Computed values

Q: What does HSE06 give for WRbOCl5 (P1)?
A: The calculated energy band gap is 2.40 eV.

Q: What does r2SCAN give for CsBF4 (P4/n)?
A: The average volume per atom is 16.6 A^3/atom.
Experimentally, CsBF4 (Pnma) has a volume of 18.14 Å³/atom (diffraction).